Q: What does r2SCAN give for tetragonal ZnIn2Te4 (I-4, tetragonal)?
A: The volume is 34.3 Å3/atom.

Q: What does HSE06 give for alamosite (PbSiO3)?
A: The volume is 15.3 Å3/atom.
Measurements on it find a volume of 14.79 Å³/atom (diffraction).

Q: What does LDA give for NaCl-type ThN?
A: The volume is 16.6 Å3/atom.
Measurements on it find a volume of 17.01 Å³/atom (diffraction).

Task: estimate the PBEsol result for RbCoF3 (Pm-3m).
Answer: volume 13.7 Å3/atom

Task: estimate the PBE result for Ag6Mo10O33 (P-1) (remark: it relaxed far from the starting structure).
Answer: volume 14.7 Å3/atom
Experimentally, Ag6Mo10O33 (P-1) has a volume of 13.71 Å³/atom (diffraction).

Task: estimate the rVV10 result for orthorhombic SrPbO3.
Answer: volume 15.5 Å3/atom
Experiment gives it a volume of 14.54 Å³/atom (diffraction).

Task: estimate the vdW-DF2 result for orthorhombic CsBi3Se5 (Pnma, orthorhombic).
Answer: volume 36.5 Å3/atom
Measurements on CsBi3Se5 (Pnma) find a volume of 32.86 Å³/atom (293 K, diffraction).

Task: estimate the OFR2 result for orthorhombic NaAsSe2 (Pbca, orthorhombic).
Answer: volume 25.5 Å3/atom
Measurements on it find a volume of 26.13 Å³/atom (diffraction).

Q: What does HSEsol give for orthorhombic EuF3?
A: The volume is 12.4 Å3/atom.
Experimentally, it has a volume of 12.74 Å³/atom (diffraction).

Q: What does r2SCAN+rVV10 give for trigonal RbFeMo2O8 (P-3m1, trigonal)?
A: The volume is 17.0 Å3/atom.

Task: estimate the AM05 result for η-TiNi3 (P63/mmc, hexagonal).
Answer: volume 11.2 Å3/atom
Experiment gives it a volume of 11.67 Å³/atom (diffraction).

Task: estimate the PBE0 result for triclinic K2B4O7 (P-1, triclinic).
Answer: volume 12.1 Å3/atom
Experiment gives it a volume of 11.92 Å³/atom (diffraction).

Q: What does HSEsol give for cubic CeOs4P12 (Im-3, cubic)?
A: The volume is 15.1 Å3/atom.

Task: estimate the HSEsol result for Y-211 (BaY2CuO5).
Answer: volume 13.2 Å3/atom
Measurements on it find a volume of 13.66 Å³/atom (293 K, diffraction).

Task: estimate the OFR2 result for cubic HgF2 (Fm-3m, cubic).
Answer: volume 14.1 Å3/atom
Experimentally, it has a volume of 14.17 Å³/atom (diffraction).

Q: What does revTPSS give for tetragonal Re2Al (I4/mmm, tetragonal)?
A: The volume is 14.1 Å3/atom.

Q: What does vdW-DF3-opt2 give for half-Heusler ZrCoSb?
A: The volume is 18.5 Å3/atom.

Q: What does PET-OMat (a learned potential that was trained on PBE), at its own relaxed structure and not DFT's give for B2 LaMg?
A: The volume is 31.3 Å3/atom.
As measured, it has a volume of 31.05 Å³/atom (diffraction).

Task: estimate the r2SCAN0 result for monoclinic Na2CdGe2Se6 (Cc, monoclinic).
Answer: volume 27.7 Å3/atom
Experimentally, Na2CdGe2Se6 (Cc) has a volume of 27.11 Å³/atom (296 K, diffraction).

Task: estimate the AM05 result for chalcopyrite AgAlTe2.
Answer: volume 30.2 Å3/atom
Experimentally, AgAlTe2 (I-42d) has a volume of 29.31 Å³/atom (diffraction).

Q: What does PBEsol give for orthorhombic Cd4P2I3 (Pbca, orthorhombic)?
A: The volume is 28.2 Å3/atom.
Experiment gives it a volume of 28.83 Å³/atom (diffraction).

Task: estimate the r2SCAN, at 300 K with vibrations result for CaZn2 (Imma).
Answer: volume 21.0 Å3/atom

Task: estimate the vdW-DF3-opt2 result for δ′-LiAl3 (Pm-3m, cubic).
Answer: volume 16.2 Å3/atom

Task: estimate the vdW-DF2 result for monoclinic InCl3 (C2/m, monoclinic).
Answer: volume 28.9 Å3/atom

Q: What does revTPSS give for α-Ti3SiC2?
A: The volume is 11.9 Å3/atom.
Experiment gives it a volume of 12.06 Å³/atom (diffraction).

Task: estimate the r2SCAN0 result for NaCl-type SmTe (4f electrons in the valence).
Answer: volume 36.8 Å3/atom

Task: estimate the AM05 result for orthorhombic BaV2O6·H2O (P212121, orthorhombic).
Answer: volume 14.0 Å3/atom

Q: What does r2SCAN give for orthorhombic PbHfO3 (Pbam, orthorhombic)?
A: The volume is 14.1 Å3/atom.
Measurements on PbHfO3 (Pbam) find a volume of 13.97 Å³/atom (diffraction).

Q: What does revPBE+D3 give for monoclinic SnGeS3 (P21/c, monoclinic)?
A: The volume is 23.0 Å3/atom.
Experimentally, SnGeS3 (P21/c) has a volume of 24.47 Å³/atom (diffraction).

Task: estimate the rVV10 result for cubic GdPd3 (Pm-3m, cubic).
Answer: volume 18.2 Å3/atom
As measured, it has a volume of 16.98 Å³/atom (diffraction).

Task: estimate the PBE result for chalcopyrite-type ZnSiP2.
Answer: volume 19.3 Å3/atom

Task: estimate the PBE result for cubic Cr3Ir (Pm-3n, cubic).
Answer: volume 12.7 Å3/atom
When it is measured, the volume is 12.71 Å³/atom (diffraction).